Simulation summary

Formula; Space group; Functional; Result; experiment
tetragonal Ba2Cu3O6Y; #123; DFT-r2SCAN; "largest local moment 0.50 μ_B; magnetization 0.00 T; FM stabilisation energy against the most favourable competing order -63 meV per magnetic atom"; ordered moment = 0.64 μB (for Cu, low temperature, neutron diffraction)
triclinic NaS3W(11-1) surface; #2; r2SCAN+rVV10; γ_surf 0.3 J m-2; -
cubic FeOs2Sb; #225; DFT-r2SCAN; "shear elastic modulus 94 GPa; Young's modulus 251 GPa"; -
ZnAl2O4; R3m; DFT-HSE06; V/N 9 Å^3/atom; ZnAl2O4 (Fd-3m): volume = 9.46 Å³/atom (diffraction)
orthorhombic CaMgS4Sn; #62; r2SCAN+U, scaled to measurement; Mn²⁺ luminescence energy from r2SCAN+U 1.63 eV; -
monoclinic B2O6Te; #14; r2SCAN+D4; V/N 11 Å^3/atom; -
orthorhombic yttrium oxysulfide (Y2O2S); #71; DFT-r2SCAN; formation energy from the elements -3.4 eV per atom; -
Ir2As3Te; P21; DFT-r2SCAN; V/N 19 Å^3/atom; -